compound & symmetry & system & measured & theory & remark & result \\
\hline
YOBr & P4/nmm & - & - & DFT (r2SCAN) & - & magnetic moment 0.00 μB/atom \\
CrNb2S4 & Cc & - & - & r²SCAN+rVV10 & the magnetic order is undecided & magnetic moment 0.00 μB/atom \\
Na$_2$ZnAs & Cmcm, orthorhombic & - & - & DFT (PBE) & - & magnetic moment 0.00 μB/atom \\
BaSrFe2O6 & P4/mmm & - & - & DFT (r2SCAN) & the magnetic order is undecided & largest atomic moment 3.23 μB; magnetisation 0.79 T; size of the spin polarisation at Fermi level 54 %; lead of parallel spins over the best other order 3 meV per magnetic atom \\
Li2CuSiO4 & I-42m & - & - & DFT (PBE) & - & magnetic moment 0.00 μB/atom \\
ScMgPd & P$\bar{6}$2m, hexagonal & - & - & DFT (r2SCAN) & - & magnetic moment 0.00 μB/atom \\
B32 NaIn & - & - & volume = 24.63 Å³/atom (diffraction) & DFT (PBE) & - & volume 26.0 Å³/atom \\
Ag$_2$GaBS$_4$ & I$\bar{4}$, tetragonal & - & - & an optimally tuned hybrid with spin-orbit coupling & - & computed band gap 3.15 eV \\
K$_3$VO$_3$S & P2$_1$/m, monoclinic & - & - & DFT (r2SCAN) & - & volume 20.7 Å³/atom \\
LiCoP$_3$O$_9$ & P2$_1$2$_1$2$_1$, orthorhombic & element: Li & - & r²SCAN+U & - & mean binding energy of the Li 5.07 eV per atom; mean voltage for removing all the Li 5.07 V; swelling with the Li, against the emptied crystal 3.1 %; energy above rivals with all the Li removed 9 meV per atom; mean voltage of taking out all its Li 5.07 V \\
NaSr$_4$O$_4$F & I4/m, tetragonal & - & - & HSEsol & - & magnetic moment 0.00 μB/atom \\
ReBeP & I4mm, tetragonal & - & - & DFT (r2SCAN) & - & volume 11.3 Å³/atom \\
KNiCoS2 & I-4m2 & - & - & DFT (r2SCAN) & the magnetic order is undecided & magnetic moment 0.00 μB/atom \\
orthorhombic AgTaO$_3$ & - & - & - & DFT (r2SCAN) & - & magnetic moment 0.00 μB/atom \\
MgNiMnF$_6$ & Cm, monoclinic & - & - & DFT (PBE) & - & magnetic moment 0.56 μB/atom \\
(H3O)Li2(HF)2(HF2)F2 & P21/c & - & - & r²SCAN+rVV10 & - & density 2.17 g/cm³; energy above competing phases 13 meV/atom; cohesive energy 3.69 eV/atom \\
KFeO$_2$ & Ama2, orthorhombic & - & KFeO2 (Pbca): formation enthalpy = -691 kJ/mol (298 K, thermochemical tables) & r²SCAN+U & - & formation energy -1.77 eV/atom \\
NaCaSb & P$\bar{6}$2m, hexagonal & - & - & DFT (r2SCAN) & - & magnetic moment 0.00 μB/atom \\
LiCaZr$_2$F$_{11}$ & C2/m, monoclinic & - & - & DFT (r2SCAN) & - & computed band gap 6.83 eV \\
AgSbSe$_2$ & R$\bar{3}$m, rhombohedral & - & - & r²SCAN+rVV10 & - & volume 23.4 Å³/atom \\
SrYbGa4 & P6/mmm & - & - & DFT (r2SCAN) & - & largest atomic moment 0.22 μB; magnetisation 0.02 T; size of the spin polarisation at Fermi level 57 %; lead of parallel spins over the best other order 1 meV per magnetic atom \\
ScMnFe$_4$Si$_4$ & Pmc2$_1$, orthorhombic & - & - & DFT (r2SCAN) & - & density 5.71 g/cm³; energy above competing phases 41 meV/atom; cohesive energy 4.86 eV/atom \\
UPtIn & P6$_3$/mmc, hexagonal & - & - & DFT (PBE) & - & formation energy -0.46 eV/atom \\
URuB$_4$ & Cmmm, orthorhombic & pH: 7 & - & a Pourbaix diagram (r²SCAN, with tabulated energies of ions and oxides) & - & driving force to decompose in water at pH 7 and 0 V 2.40 eV per atom; share of its atoms other than O and H that dissolve or leave as gas at pH 7 and 0 V 67 %; volume of the solids with oxygen that it turns into at pH 7 and 0 V, over its own 0.7 \\
NiMnO(PO$_4$) & C2/c, monoclinic & - & - & r²SCAN+U & - & density 4.31 g/cm³; energy above competing phases 7 meV/atom \\
KMnCl$_3$ & Pnma, orthorhombic & - & - & r²SCAN+U+rVV10 & - & computed least direct gap 4.14 eV \\
Cs2TeO3 & P-3 & - & - & diffusion Monte Carlo on cohesion (with LDA's fixed nodes, against r²SCAN) & - & correction by diffusion Monte Carlo to the cohesive energy -0.21 eV per atom \\
Cu$_2$Mn$_5$O$_{12}$ & P$\bar{1}$, triclinic & - & - & DFT (PBE) & - & magnetic moment 0.16 μB/atom \\
CaCo3B2 & P6/mmm & - & - & DFT (r2SCAN) & - & density 6.25 g/cm³; energy above competing phases 47 meV/atom; cohesive energy 4.99 eV/atom; states at Fermi level 0.27 per eV per atom \\
Ta2V3B4 & P-6m2 & - & - & DFT (r2SCAN) & - & shear modulus 218 GPa; Young's modulus 519 GPa \\
Tl3BiTe3 & Cc & - & - & r²SCAN+rVV10 & - & density 8.47 g/cm³; energy above competing phases 42 meV/atom; cohesive energy 2.76 eV/atom \\
KAg$_2$BaO$_4$ & P4/mmm, tetragonal & - & - & DFT (r2SCAN) & - & density 5.90 g/cm³; cohesive energy 3.62 eV/atom; states at Fermi level 0.293 per eV per atom \\